Calculated properties

Ta₂HfC₃ [C2/m, monoclinic], P_C center (site 1 of 2), on 1 of 15 sublattice sites by r2SCAN -> a 5.587 Å, cell parameter along the b axis 9.675 Å, lattice parameter c 3.222 Å, average bond length at the dopant site (6 nearest neighbors) 2.424 Å, relative variation of the volume per atom 2.983 %
Co₃ScB₂ [P6/mmm, hexagonal], C_B center, C doping level: 8.33% by PBE -> a 4.886 Å, lattice parameter c 2.955 Å, average bond length at the dopant site (6 nearest neighbors) 1.970 Å, relative variation of the volume per atom -0.423 %
BAlP₂ [P4̄m2, tetragonal], Zn_Al center, on 1 of 8 sublattice sites by PBEsol -> a 3.443 Å, lattice parameter c 5.243 Å, average bond length at the dopant site (4 nearest neighbors) 2.293 Å, relative variation of the volume per atom -0.884 %
Tl (thallium) [Cmcm, orthorhombic] by PBEsol -> a 3.472 Å, cell parameter along the b axis 6.007 Å, lattice parameter c 5.487 Å, calculated density 11.86 g/cm³, avg. NN distance rNN 3.396 Å, average distance from Tl to its 12 nearest neighbors 3.433 Å; vs observed: Tl (α, hexagonal, P63/mmc): density = 11.85 g/cm³ (293 K)
β-diniobium nitride by PBE -> a 5.307 Å, lattice parameter c 4.994 Å, calculated density 8.172 g/cm³, avg. NN distance rNN 2.164 Å, average distance from Nb to its 3 nearest neighbors 2.167 Å; vs observed: a = 5.267, c = 4.987 Å; Nb2N (hexagonal, P63/mmc): density = 8.33 g/cm³
fergusonite yttrium niobate [C2/c, monoclinic], Zr_Nb center, on 1 of 4 sublattice sites by r2SCAN -> a 7.133 Å, cell parameter along the b axis 10.95 Å, lattice parameter c 5.134 Å, average bond length at the dopant site (4 nearest neighbors) 2.017 Å, relative variation of the volume per atom 0.768 %
ordered W₀.₂₅Mo₀.₇₅Te₂ [Imm2, orthorhombic] by r2SCAN+rVV10 -> a 3.547 Å, cell parameter along the b axis 28.41 Å, lattice parameter c 6.143 Å
SnGeSeTe [R3m, rhombohedral] by PBEsol -> a 4.177 Å, lattice parameter c 20.82 Å
BaO10 [P4/mcc] by PBE+D3(BJ) -> a 5.805 Å, lattice parameter c 9.320 Å, calculated density 3.144 g/cm³, avg. NN distance rNN 1.409 Å, average distance from Ba to its 8 nearest neighbors 2.788 Å
WO3 [P-421m], F substituting for O (next to 1 W), 4.17% F by PBEsol -> a 7.531 Å, lattice parameter c 3.916 Å, mean dopant–nearest-neighbour distance 1.991 Å, relative variation of the volume per atom -0.101 %
Ruddlesden–Popper Ti₂Sr₃O₇ by PBEsol -> a 3.890 Å, lattice parameter c 20.25 Å; vs observed: a = 3.9, c = 20.38 Å (Ti2Sr3O7 type)
MoWS₃Se [P3m1, trigonal] by PBE+D3(BJ) -> a 3.183 Å, lattice parameter c 12.26 Å
ScGa2N3 [P3m1] by LDA -> a 3.240 Å, lattice parameter c 15.76 Å
ordered Cd₀.₅Zn₀.₅Te [P4̄m2, tetragonal], Bi_Te center, Bi doping level: 6.25% by PBEsol -> a 4.414 Å, lattice parameter c 6.322 Å, average bond length at the dopant site (4 nearest neighbors) 2.723 Å, relative variation of the volume per atom 0.299 %
Nb₂NiS₅ [Cmcm, orthorhombic] by PBE+D3(BJ) -> a 3.352 Å, cell parameter along the b axis 11.88 Å, lattice parameter c 15.03 Å, calculated density 4.493 g/cm³, avg. NN distance rNN 2.333 Å, mean spacing of neighbouring layers 5.938 Å
SnPb₂S₂Se [C2, monoclinic] by PBEsol -> a 7.245 Å, cell parameter along the b axis 12.55 Å, lattice parameter c 4.173 Å, calculated density 7.239 g/cm³, avg. NN distance rNN 2.915 Å, average distance from Se to its 6 nearest neighbors 2.992 Å
Zn2STe [P-4m2] by PBEsol -> a 4.051 Å, lattice parameter c 5.695 Å, calculated density 5.160 g/cm³, avg. NN distance rNN 2.428 Å, average distance from S to its 4 nearest neighbors 2.376 Å
Rh (rhodium), (110) film, around 13 Å in thickness by PBEsol -> a 2.672 Å, cell parameter along the b axis 3.779 Å, avg. NN distance rNN 2.613 Å, distance between the outermost atomic planes 11.80 Å
Y2ScAlN4 [R3m], Ti substituting for Y (site 4 of 4), 8.33% Ti by PBE -> a 3.255 Å, lattice parameter c 63.35 Å, average bond length at the dopant site (6 nearest neighbors) 2.210 Å, relative variation of the volume per atom -1.990 %
Al3PAs2 [P3m1], Sn substituting for Al (site 2 of 6), 1 in 18 by LDA -> a 3.958 Å, lattice parameter c 19.42 Å, average bond length at the dopant site (4 nearest neighbors) 2.616 Å, relative variation of the volume per atom 1.291 %
Sn₂HfGeO₈ [Imm2, orthorhombic] by PBE -> a 6.719 Å, cell parameter along the b axis 6.745 Å, lattice parameter c 6.322 Å
SnPbSTe [R3m, rhombohedral] by PBEsol -> a 4.302 Å, lattice parameter c 20.99 Å
NiPdSi₂ [Pmc2₁, orthorhombic] by PBE -> a 3.399 Å, cell parameter along the b axis 5.929 Å, lattice parameter c 5.410 Å
Cd₂SnO₄ (cadmium stannate) [Pbam, orthorhombic] by PBEsol -> a 5.589 Å, cell parameter along the b axis 9.953 Å, lattice parameter c 3.207 Å, calculated density 7.587 g/cm³, avg. NN distance rNN 2.136 Å, shortest nearest-neighbor distance 2.063 Å; vs observed: a = 5.546, b = 9.888, c = 3.193 Å (diffraction, on the paper's own axes)